DFT results

Compound & Symmetry & Case & Theory & V/N [Å3/atom] & measured \\
\hline
NiGd$_2$BaO$_5$ & Immm, orthorhombic & - & r2SCAN+U & 14.1 & volume 14.07 Å³/atom (diffraction) \\
Co$_2$ThGe$_2$ & I4/mmm, tetragonal & NM calculation & r²SCAN & 16.4 & - \\